tetragonal LuPrSn6 (space group P4/mmm, no. 123) by PW91 → magnetic moment per atom 0.3 μ_B/atom
rhombohedral MnO (space group R-3m, no. 166), +2% [11-20] uniaxial strain by SCAN → magnetic moment per atom 0.0 μ_B/atom
NiAs-type CrTe (space group P63/mmc), +2.25% shear strain between [11-20] and [0001] by DFT (LDA) → magnetic moment per atom 1.7 μ_B/atom; vs measured: unstrained CrTe (P63/mmc): saturation moment per atom = 1.2 μB
L10 FeNi, +1% equibiaxial strain in (110) by DFT (PBE) → magnetic moment per atom 1.6 μ_B/atom; vs measured: unstrained FeNi (alloy, Fm-3m): saturation moment per atom = 1.64 μB (magnetic induction)
orthorhombic MnS (space group Cmc2_1, no. 36) by r²SCAN0 → magnetic moment per atom 0.0 μ_B/atom
rhombohedral NiPt (space group R-3m, no. 166) by DFT (LDA) → magnetic moment per atom 0.4 μ_B/atom; vs measured: Ni0.5Pt0.5 (alloy, Fm-3m): saturation moment per atom = 0.22 μB (average moment per atom)
Cu2CdSnO4 (space group P-3m1), -2% uniaxial strain along [1-100] by DFT (PBEsol) (remark: doubtful) → magnetic moment per atom 0.1 μ_B/atom
MnPS3 (space group C2/m), +0.75% uniaxial strain along [010] by PBE0 → magnetic moment per atom 0.0 μ_B/atom